First-principles data

Crystal, Space group, Case, Theory, Remark, Result, measured
GeSiO4, I41md, "+3% biaxial strain in the (001) plane, other dimensions held", r²SCAN, -, "strain energy per atom 23.81 meV/atom; average in-plane normal stress (+ tensile, − compressive) 13.40 GPa", -
Cu2SrBaS2F2, "P4mm, No. 99", -, r²SCAN, -, electron band mass 0.52 mₑ, -
Xe, "Fm-3m, No. 225", -, HSE06+D3, -, V/N 71.6 Å³ per atom, -
IrCaO3, "P6322, No. 182", biaxially strained by +0.5% in the (0001) plane, HSE06, -, V/N 13.6 Å³ per atom, "unstrained IrCaO3 (Cmcm): volume 11.34 Å³/atom (298 K, diffraction)"
LiNa2SbSe4, "I-4, No. 82", -, PET-OMat-S (machine-learned potential), -, V/N 28.8 Å³ per atom, -
NiV5Ge4, "Pm, No. 6", -, r²SCAN, doubtful: it includes the strain energy of another functional's geometry, ΔEf -0.13 eV/atom, -
Sr2SnO4, P21/c, +1.6% uniaxial strain along [010], SevenNet-0 (machine-learned potential), -, strain energy per atom 1.377 meV/atom; uniaxial stress (tension positive) 1.589 GPa, -
PbCo2La2, "R-3m, No. 166", -, HSE06, -, density of electronic states g(E) within roughly 0.2 eV on either side of the Fermi level 0.625 states/eV per atom, -